Calculated properties

Within r²SCAN, GaBAs2 (P-4m2, tetragonal) (pressurized to 12 GPa) is found to have a calculated band gap of 0.52 eV. Al6NP4As (P3m1) was studied in LC-ωPBE, where its calculated band gap equals 5.72 eV. Within HSE, Au2Ca5O8 (I4/mmm, tetragonal) is found to have a calculated band gap of 2.93 eV. Within HSE, MnGe2I6 (C2/m) is found to have a calculated band gap of 2.93 eV. Within r²SCAN, TiRb2Cl2I4 (C2/m, monoclinic) is found to have a calculated band gap of 1.18 eV. Rb3ClBr2 (P-3m1, trigonal) was studied in HSE, where its calculated band gap equals 5.48 eV. Within HSE06@PBE, Mg2NF (I41/amd, tetragonal) is found to have a calculated band gap of 3.50 eV. Within HSE, Zn7HgSe8 (P3m1, trigonal) is found to have a calculated band gap of 1.35 eV. Within HSE03, SnNi8Ge (C2/m, monoclinic) is found to have a calculated band gap of 0.00 eV. Within B3PW91, HgO (P3221, trigonal) (uniaxial strain ε = +0.8% along [0001]) is found to have a calculated band gap of 3.02 eV. In experiments on unstrained HgO (Pnma), the band gap is 2.19 eV (photoconductivity). Within HSE, Pb3SnSe4 (P4/mmm) is found to have a calculated band gap of 0.21 eV. Within HSE, GaAu2Sb (R3m, rhombohedral) is found to have a calculated band gap of 0.00 eV. Within GGA-PBEsol, TaRu2ZrN4 (P2/m, monoclinic) is found to have a calculated band gap of 0.00 eV. RuOI2 (Immm, orthorhombic) was studied in r2SCAN+D3(BJ), where its calculated band gap equals 0.00 eV. Within GGA-PBEsol, InAu4Sc (Cmmm, orthorhombic) is found to have a calculated band gap of 0.00 eV. WMo3O6 (R3, rhombohedral) was studied in vdW-DF2, where its calculated band gap equals 0.00 eV. Within HSE06+D3, VAsO5 (P4/nmm, tetragonal) (at the lattice parameters of VPO5) is found to have a calculated band gap of 3.58 eV. Within revTPSS, VWGe (P-62m) is found to have a calculated band gap of 0.00 eV. Within HSE, LiAgAl2S4 (I-4) is found to have a calculated band gap of 3.94 eV. W2IrPt (P4/mmm) was studied in HSE, where its calculated band gap equals 0.00 eV. Na2SrS2 (P-3m1) was studied in r²SCAN, where its calculated band gap equals 3.58 eV. Within GGA-PBEsol, WO3 (P-421m) (remark: doubtful: two programs disagree under PBEsol) is found to have a calculated band gap of 1.19 eV. Experiment gives WO3 (P21/c) a band gap of 2.6 eV (n-type). Within HSE, Y2CuGa3 (Cm) is found to have a calculated band gap of 0.00 eV. ZnCdMg2Se2S2 (C2, monoclinic) was studied in HSE, where its calculated band gap equals 2.99 eV. Lu2N (P-3m1, trigonal) was studied in HSE, where its calculated band gap equals 0.00 eV. Within r2SCANh+SOC, Zn3Cd2S2Te3 (R3m, rhombohedral) is found to have a calculated band gap of 0.73 eV. Al5CoW (P4/mmm, tetragonal) was studied in HSE, where its calculated band gap equals 0.00 eV. Te2O2I7Br (P1, triclinic) was studied in sX-LDA, where its calculated band gap equals 2.06 eV. Within GGA-PBEsol, HgCuLiSiS4 (I-4, tetragonal) is found to have a calculated band gap of 1.00 eV. TeICl (P1, triclinic) was studied in DD-RSH-CAM, where its calculated band gap equals 1.60 eV. Li2O (P42/mnm, tetragonal) (+1.5% strain along the [100] axis, no transverse cell relaxation) was studied in HSE12s, where its calculated band gap equals 5.39 eV. Measurements on unstrained Li2O (Fm-3m) find a band gap of 8.0 eV. Within r²SCAN, InGeI2Br (Cm, monoclinic) is found to have a calculated band gap of 1.75 eV.